[r2SCAN] tetragonal TlReO4: electronic permittivity by r2SCAN = 3.56
[PBE] MoMn2B2C in Cmmm, No. 65: formation energy = -0.35 eV per atom
[r2SCAN] Fe3Al2Ge in P6/mmm: formation energy = -0.13 eV per atom
[r²SCAN+D4] ThTe2I2 in C2/m, No. 12: formation energy = -1.18 eV per atom
[HSE06] Sr3PbO4 in Pm-3m, No. 221: calculated band gap = 2.18 eV
[r²SCAN+rVV10] Tl3SrInTe3 in Fmm2, No. 42: bulk modulus = 28 GPa
[r2SCAN] Fe4Co3Rh in R-3m, No. 166: volume = 12.0 Å³ per atom
[r²SCAN+U] Cs2CoCl6 in Fm-3m, No. 225: magnetic moment = 0.11 μB per atom
[r²SCAN linear response] Li3CrMnP2 in Pccm, No. 49, transition: Néel: Curie-Weiss temperature by linear response = -2984 K
[PBE+U] NiFeVO5 in C2/c: formation energy = -1.86 eV per atom
[r2SCAN] TiFeCoSi in F-43m, No. 216: largest atomic moment = 1.18 μB, magnetisation = 0.00 T, size of the spin polarisation at Fermi level = 0.0 %, lead of parallel spins over the best other order = -32 meV per magnetic atom; vs lab value: saturation moment per atom 0.3108 μB (magnetometry)
[PBE] CaMnP2 in I-42d, No. 122: largest atomic moment = 2.72 μB, magnetisation = 0.42 T, size of the spin polarisation at Fermi level = 84 %, lead of parallel spins over the best other order = 54 meV per magnetic atom